Formula; Space group; System; Theory; Remark; Result; lab value
Ta2Ni3; P4/nmm; +0.5% biaxial strain in the (001) plane; DFT-r2SCAN; -; "lattice constant a 3.161 Å; lattice parameter c 13.56 Å; mass per unit volume 13.18 g/cc; nearest-neighbor distance averaged over all atoms 2.583 Å; shortest Ni–X distance (X in the first shell) 2.582 Å; distance from Ni to its farthest first-shell neighbor 2.618 Å"; -
BeCu4S5; R3m; +0.5% isotropic strain within the (11-20) plane; DFT-r2SCAN; -; "lattice constant a 3.585 Å; lattice parameter c 45.37 Å; mass per unit volume 4.200 g/cc; nearest-neighbor distance averaged over all atoms 2.199 Å; shortest S–X distance (X in the first shell) 2.125 Å; distance from S to its farthest first-shell neighbor 2.295 Å"; -
ordered Tl2S0.5Se0.5; C2/m; -1.6% isotropic strain within the (010) plane; r2SCAN+rVV10; -; "lattice constant a 13.44 Å; b-axis length 4.372 Å; lattice parameter c 7.353 Å; mass per unit volume 8.524 g/cc; nearest-neighbor distance averaged over all atoms 2.920 Å; shortest S–X distance (X in the first shell) 2.874 Å"; -
CCdFKO3; P-6m2; pressure: 6 GPa; DFT-r2SCAN; -; "lattice constant a 4.935 Å; lattice parameter c 4.330 Å; mass per unit volume 4.192 g/cc; nearest-neighbor distance averaged over all atoms 1.733 Å; shortest F–X distance (X in the first shell) 2.165 Å; distance from F to its farthest first-shell neighbor 2.165 Å"; CCdFKO3 (P-6m2) at ambient pressure: a = 5.132, c = 4.432 Å (293 K, diffraction)
Cu2PtTe6; P-31m; -; DFT-r2SCAN; -; "lattice constant a 6.973 Å; lattice parameter c 5.189 Å; mass per unit volume 8.268 g/cc; nearest-neighbor distance averaged over all atoms 2.693 Å"; -
CoNi2Se4; C2/m; -0.5% isotropic strain within the (010) plane; DFT-r2SCAN; -; "lattice constant a 11.82 Å; b-axis length 3.587 Å; lattice parameter c 6.088 Å; mass per unit volume 7.217 g/cc; nearest-neighbor distance averaged over all atoms 2.385 Å; shortest Co–X distance (X in the first shell) 2.402 Å"; -
Rb2AlGaS4; C2; -; DFT-PBEsol; -; "lattice constant a 12.20 Å; b-axis length 6.992 Å; lattice parameter c 5.868 Å; mass per unit volume 2.626 g/cc; nearest-neighbor distance averaged over all atoms 2.532 Å"; -
Ti2Se3Te; P-6m2; -1.2% uniaxial strain along [0001]; r2SCAN+D3(BJ); -; "lattice constant a 3.546 Å; lattice parameter c 25.46 Å; mass per unit volume 5.513 g/cc; nearest-neighbor distance averaged over all atoms 2.622 Å; shortest Te–X distance (X in the first shell) 2.740 Å; distance from Te to its farthest first-shell neighbor 2.740 Å"; -
S5Se3Ta2Ti2; P3m1; pressure: 3 GPa; r2SCAN+D3(BJ); -; "lattice constant a 3.389 Å; mass per unit volume 6.226 g/cc; nearest-neighbor distance averaged over all atoms 2.455 Å; ⟨dNN⟩ (Ti site, 6-fold coordination) 2.456 Å"; -
AgScSe4Sn2; P-1; chemically ordered, P2/m; DFT-r2SCAN; -; "lattice constant a 4.077 Å; b-axis length 7.093 Å; lattice parameter c 7.192 Å; mass per unit volume 5.973 g/cc; nearest-neighbor distance averaged over all atoms 2.831 Å"; -
Ti5Si3 (pentatitanium trisilicide); P63/mcm; -; DFT-r2SCAN; -; "lattice constant a 7.448 Å; lattice parameter c 5.116 Å; mass per unit volume 4.372 g/cc; nearest-neighbor distance averaged over all atoms 2.560 Å"; a = 7.465, c = 5.162 Å (Mn5Si3 type), density 4.3 g/cm³
Pb4SSnTe4; I4mm; -; DFT-r2SCAN; -; "lattice constant a 4.540 Å; lattice parameter c 32.34 Å; mass per unit volume 7.423 g/cc; nearest-neighbor distance averaged over all atoms 3.031 Å"; -
Ti4NiGaN2; P-6m2; -0.5% uniaxial strain along [1-100]; DFT-r2SCAN; -; "lattice constant a 2.963 Å; lattice parameter c 12.96 Å; mass per unit volume 5.844 g/cc; nearest-neighbor distance averaged over all atoms 2.224 Å; shortest Ga–X distance (X in the first shell) 2.765 Å; distance from Ga to its farthest first-shell neighbor 2.978 Å"; -
VCr2Mn3; P4/mmm; -; DFT-r2SCAN; -; "lattice constant a 2.813 Å; lattice parameter c 8.434 Å; mass per unit volume 7.954 g/cc; nearest-neighbor distance averaged over all atoms 2.431 Å; shortest Mn–X distance (X in the first shell) 2.425 Å; distance from Mn to its farthest first-shell neighbor 2.455 Å"; -
C8H8O2Te2; P-1; +1% isotropic strain within the (001) plane; HSE06+D3; -; "lattice constant a 4.129 Å; b-axis length 5.987 Å; lattice parameter c 10.44 Å; mass per unit volume 2.582 g/cc; nearest-neighbor distance averaged over all atoms 1.240 Å; shortest Te–X distance (X in the first shell) 2.066 Å"; -
C5H12Cl2N2Pd; P212121; pressure: 1.5 GPa; r2SCAN+rVV10; -; "lattice constant a 6.970 Å; b-axis length 9.783 Å; lattice parameter c 11.50 Å; mass per unit volume 2.350 g/cc; nearest-neighbor distance averaged over all atoms 1.228 Å; shortest Cl–X distance (X in the first shell) 2.243 Å"; C5H12Cl2N2Pd (P212121): a = 7.213, b = 10.595, c = 11.664 Å (150 K, diffraction, on the paper's own axes)
wolframite-type magnesium molybdate; -; -; DFT-r2SCAN; -; "lattice constant a 4.682 Å; b-axis length 5.694 Å; lattice parameter c 4.888 Å; mass per unit volume 4.696 g/cc; nearest-neighbor distance averaged over all atoms 1.858 Å; conventional unit-cell parameter β 90.03 °"; -
ordered Si0.5Sn0.5; Cm; -0.5% isotropic strain within the (001) plane; DFT-r2SCAN; -; "lattice constant a 11.64 Å; b-axis length 4.215 Å; lattice parameter c 14.29 Å; mass per unit volume 4.174 g/cc; nearest-neighbor distance averaged over all atoms 2.497 Å; shortest Sn–X distance (X in the first shell) 2.518 Å"; -
InO7Ru2Y; Imma; -; DFT-r2SCAN; not the ground state; "lattice constant a 7.058 Å; b-axis length 7.199 Å; lattice parameter c 10.06 Å; mass per unit volume 6.725 g/cc; nearest-neighbor distance averaged over all atoms 2.030 Å"; -
Sb2STe2; P2/m; -2% uniaxial strain along [010]; HSE06+D3; -; "lattice constant a 7.147 Å; b-axis length 4.043 Å; lattice parameter c 10.46 Å; mass per unit volume 5.952 g/cc; nearest-neighbor distance averaged over all atoms 2.792 Å; shortest Sb–X distance (X in the first shell) 2.629 Å"; -
GeInTe3; R-3; -4.5% isotropic strain within the (0001) plane; HSE06+D3; -; "lattice constant a 6.798 Å; lattice parameter c 22.40 Å; mass per unit volume 6.338 g/cc; nearest-neighbor distance averaged over all atoms 2.591 Å; shortest Te–X distance (X in the first shell) 2.534 Å; distance from Te to its farthest first-shell neighbor 2.534 Å"; unstrained GeInTe3 (R-3): a = 7.086, c = 21.206 Å (single crystal, 293 K, single-crystal X-ray diffraction)
ScNi4Cu; F-43m; -; DFT-PBEsol; -; "lattice constant a 6.621 Å; mass per unit volume 7.855 g/cc; nearest-neighbor distance averaged over all atoms 2.468 Å"; -
CuO3V; Im-3; +1.6% isotropic strain within the (111) plane; DFT-r2SCAN; -; "lattice constant a 7.253 Å; mass per unit volume 5.661 g/cc; nearest-neighbor distance averaged over all atoms 1.943 Å; shortest Cu–X distance (X in the first shell) 1.947 Å; distance from Cu to its farthest first-shell neighbor 2.598 Å; εzz (z normal to the (111) plane) -1.571 %"; unstrained CuO3V (Im-3): a = 7.248 Å (polycrystal)
ordered Mg0.25Cd0.75O; Cmmm; chemically ordered, Cmmm; DFT-HSE06; -; "lattice constant a 6.517 Å; b-axis length 9.214 Å; lattice parameter c 3.246 Å; mass per unit volume 7.251 g/cc; nearest-neighbor distance averaged over all atoms 2.249 Å"; -
RuAg2O2F4; C2/m; -2% biaxial strain in the (010) plane; DFT-r2SCAN; -; "lattice constant a 9.641 Å; b-axis length 5.833 Å; lattice parameter c 5.329 Å; mass per unit volume 5.492 g/cc; nearest-neighbor distance averaged over all atoms 1.925 Å; shortest F–X distance (X in the first shell) 1.978 Å"; -
Ca6Cd2N; Fm-3m; +0.5% biaxial strain in the (111) plane; DFT-r2SCAN; -; "lattice constant a 10.12 Å; mass per unit volume 3.068 g/cc; nearest-neighbor distance averaged over all atoms 2.664 Å; shortest Ca–X distance (X in the first shell) 2.405 Å; distance from Ca to its farthest first-shell neighbor 2.405 Å; εzz (z normal to the (111) plane) -0.251 %"; -
CuFeIr6; P4/mmm; uniaxial [110] strain of -1.2%; DFT-r2SCAN; -; "lattice constant a 3.789 Å; lattice parameter c 7.640 Å; mass per unit volume 19.27 g/cc; nearest-neighbor distance averaged over all atoms 2.663 Å; shortest Ir–X distance (X in the first shell) 2.663 Å; distance from Ir to its farthest first-shell neighbor 2.701 Å"; -
GaNiSc; P-62m; -; DFT-r2SCAN; -; "lattice constant a 6.794 Å; lattice parameter c 3.472 Å; mass per unit volume 6.223 g/cc; nearest-neighbor distance averaged over all atoms 2.561 Å; shortest Ga–X distance (X in the first shell) 2.461 Å; distance from Ga to its farthest first-shell neighbor 3.021 Å"; -
HfPd10V; C2/m; -; DFT-r2SCAN; -; "lattice constant a 7.893 Å; conventional unit-cell parameter β 108.8 °; ⟨dNN⟩ (Hf site, 12-fold coordination) 2.768 Å"; -
Fe5Pt4; I4/mmm; spin polarization neglected; DFT-PBEsol; -; "lattice constant a 7.749 Å; lattice parameter c 3.671 Å; mass per unit volume 15.96 g/cc; nearest-neighbor distance averaged over all atoms 2.433 Å"; -
CuCl2 (cupric chloride); -; sheet; DFT-r2SCAN; -; "lattice constant a 3.304 Å; b-axis length 6.896 Å; nearest-neighbor distance averaged over all atoms 2.279 Å; distance between the outermost atomic planes 2.720 Å; shortest Cl–X distance (X in the first shell) 2.279 Å; distance from Cl to its farthest first-shell neighbor 2.279 Å"; -
RuFe2ZnC; P4/mmm; at 15 GPa; DFT-PBEsol; -; "lattice constant a 3.683 Å; lattice parameter c 3.902 Å; mass per unit volume 9.102 g/cc; nearest-neighbor distance averaged over all atoms 2.016 Å; shortest C–X distance (X in the first shell) 1.842 Å; distance from C to its farthest first-shell neighbor 1.951 Å"; -